Simulation summary

According to r2SCAN+U, WO(PO4) (space group No. 15) has an E above hull of 15 meV per atom and a crystallographic density D_x of 5.68 g/cm³.
At the r2SCAN+rVV10 level, OsI2F6 (space group No. 2) shows an E above hull of 0.0 meV per atom, a cohesive energy (E_coh) of 3.44 eV per atom, a crystallographic density D_x of 5.42 g/cm³ and an energy of formation including the spin-orbit interaction of -1.579 eV per atom.
At the r2SCAN+rVV10 level, Rb5PdAs2 (space group No. 194) shows a V_zz(As) of -7.21 ×10²¹ V/m², an electric field gradient asymmetry η at the arsenic nucleus of 0.00, a size of the As NMR quadrupolar coupling C_Q of 54.2 MHz and a highest As NQR frequency of 27.1 MHz.
According to HSE06, C3H3O3N3 (space group No. 15) has a calculated E_g of 6.55 eV.
According to r2SCAN, EuMg2H6 (space group P4/mmm) has a reflectance at a wavelength of 450 nm of 11 %, a reflectance at a wavelength of 550 nm of 14 %, a reflectance at a wavelength of 633 nm of 14 % and a reflectance at a wavelength of 650 nm of 13 %.
At the r2SCAN level, Zr2PtAl (space group No. 38) shows a real part of the dielectric function at 633 nm of -3.6 and a dielectric loss factor ε″ at 633 nm wavelength of 19.
At the r2SCAN level, ScNbIr2Sb2 (space group No. 31) shows a V/N of 20.3 Å^3/atom.
According to r2SCAN, Ru2VGe (space group No. 123) has a largest sphere-integrated spin magnetic moment of 1.02 μ_B.
At the r2SCAN level, Sc2NiZn16 (space group No. 160) shows an elastic shear modulus of 50.8 GPa, an elastic modulus of 131 GPa, a Poisson's ratio (μ) of 0.29, a crystallographic density D_x of 7.12 g/cm³, a bulk modulus (K) of 102 GPa and a universal anisotropy index A^U of 0.09.
At the HSE06 level, CoFeAlO4 (space group No. 91) shows a calculated E_g of 2.56 eV.
At the r2SCAN level, Zr3AuCN (space group No. 164) shows a ΔH_f of -1.15 eV per atom.
According to r2SCAN+rVV10, Pr12C6I17 (space group No. 15) has a V/N of 34.1 Å^3/atom. As measured, it has a volume of 33.56 Å³/atom (diffraction).